Simulation summary

monoclinic Sc₂InGaAl₂N₆ [No. 5]; GGA-PBEsol; theoretical smallest direct gap 2.031 eV
trigonal GeBi₄Te₇ [No. 164]; HSE06@PBE; theoretical smallest direct gap 0.657 eV [observed: band gap 0.21 eV (electrical resistivity)]
monoclinic SnBeS₂ [No. 8]; LDA (VWN); theoretical smallest direct gap 2.056 eV
rhombohedral Ga₅AlP₂As₄ [No. 146], at 6 GPa; GGA-PBEsol; theoretical smallest direct gap 1.079 eV
zinc blende ZnS [No. 216], +2.4% biaxial strain in the (001) plane; LDA; theoretical smallest direct gap 1.927 eV [observed: unstrained ZnS (zincblende, F-43m): band gap 3.7 eV (300 K)]
orthorhombic InGaAlAs₃ [No. 44], -1% uniaxial strain along [010]; HSE06@PBE; theoretical smallest direct gap 0.938 eV
cubic Na₃ScI₆ [No. 225], at 1.5 GPa; HSE; theoretical smallest direct gap 3.242 eV
CdI2-type MgBr2 [P-3m1], -1% biaxial strain in the (0001) plane; WC; theoretical smallest direct gap 4.393 eV [observed: unstrained MgBr2 (P-3m1): band gap 8.2 eV]
SnHfO3 [R-3]; PBE0@PBE; theoretical smallest direct gap 4.899 eV
tetragonal BaSr₂Sn₃O₉ [No. 123]; r²SCAN; theoretical smallest direct gap 2.723 eV
cubic rubidium sulfide, -1% biaxial strain in the (001) plane; GW (G0W0 from LDA); theoretical smallest direct gap 3.903 eV
cubic perovskite BTO, +3.6% shear strain between [001] and [110]; HSE; theoretical smallest direct gap 2.985 eV [observed: unstrained BaTiO3 (Pm-3m): band gap 3.41 eV (thermal gap from high-temperature equilibrium conductivity (above 600 C), conductivity minimum vs PO2)]
monoclinic Ta₂NbVO₁₀ [No. 6], -0.75% uniaxial strain along [001]; GGA-PBE; theoretical smallest direct gap 1.690 eV
MgZnSe2 [P3m1]; HSE06@PBE; theoretical smallest direct gap 2.802 eV
trigonal ZrSi₂C₃ [No. 156]; r²SCAN; theoretical smallest direct gap 0.341 eV
rhombohedral Cs₂CdSe₂O₆ [No. 166]; HSE06@PBE; theoretical smallest direct gap 5.737 eV
TlSe-type In₀.₅Ga₀.₅Se, +1.5% biaxial strain in the (110) plane; r²SCAN (remark: doubtful: the gap is so narrow that the bands may be crossed or inverted); theoretical smallest direct gap 0.139 eV
tetragonal YSc₂InN₄ [No. 119], -2% uniaxial strain along [001]; GGA-PBEsol; theoretical smallest direct gap 0.596 eV
cubic LaCl₃ (lanthanum chloride) [No. 225]; GGA-PBE; theoretical smallest direct gap 2.453 eV [observed: LaCl3 (P63/m): optical gap 6.53 eV (10 K, luminescence excitation spectrum)]
WTe2, sheet; PBE0@PBE; theoretical smallest direct gap 2.101 eV
tetragonal KHF₂ (potassium hydrogen difluoride) [No. 140], -2.4% biaxial strain in the (110) plane; GGA-PBE; theoretical smallest direct gap 7.886 eV
cubic RbLiSe [No. 216]; PBE0; theoretical smallest direct gap 3.607 eV
orthorhombic CsBaI₃ [No. 62], on the lattice of CsPbI3; PBE0@PBE; theoretical smallest direct gap 4.834 eV
orthorhombic AlB₃N₄ [No. 44], at 3 GPa; HSE06@PBE; theoretical smallest direct gap 4.037 eV
rhombohedral PbSrNF [No. 160], on the lattice of BaSrNF; GGA-PBEsol; theoretical smallest direct gap 1.013 eV
tetragonal Pb₃S₂Se [No. 139], +1.5% uniaxial strain along [001], other dimensions held; HSE06@PBE; theoretical smallest direct gap 0.769 eV
monoclinic AgAlMo₂O₈ [No. 3], -4.5% biaxial strain in the (001) plane, other dimensions held; HSE06@PBE; theoretical smallest direct gap 2.283 eV
orthorhombic zinc silicon nitride [No. 33], +1.5% uniaxial strain along [010]; HSE06@PBE; theoretical smallest direct gap 4.871 eV
orthorhombic SnGeSi₂O₈ [No. 65], +0.8% biaxial strain in the (001) plane; GGA-PBE; theoretical smallest direct gap 2.070 eV
cubic cesium tin bromide [No. 221], +1.2% biaxial strain in the (111) plane; HSE; theoretical smallest direct gap 0.591 eV
monoclinic BaPbZr₂O₆ [No. 8]; PBE0@PBE; theoretical smallest direct gap 6.044 eV
rhombohedral ordered Sc₀.₅Al₀.₅N [No. 166]; GW (G0W0 from PBE); theoretical smallest direct gap 3.856 eV